DFT results

Ti2Ni3Zn (P-3m1); DFT (r2SCAN); K0 172 GPa
rhombohedral GeTe; rev-vdW-DF2, Reuss's bound, as under hydrostatic pressure; K0 34 GPa; vs experiment: bulk modulus = 38.7 GPa (rhombohedral, ceramic, 300 K, derived from ultrasonic sound velocities)
Rb (Im-3m); revPBE+D3; K0 3 GPa; vs experiment: bulk modulus = 2.6 GPa (cubic, 298 K)
LaAuSb2 (P4/nmm); DFT (PBEsol); K0 75 GPa
NbNiRuRh (Pmmm); DFT (r2SCAN); K0 260 GPa
Ti4Mn3Fe (P4/mmm); DFT (r2SCAN); K0 99 GPa
CoP2O7 (P2_1); r2SCAN+U; K0 82 GPa
YLF (LiYF4); optB86b-vdW; K0 84 GPa; vs experiment: bulk modulus = 81 GPa (Voigt average of ultrasonic elastic constants)
Sr3Pd2Ga9 (Immm); DFT (r2SCAN); K0 51 GPa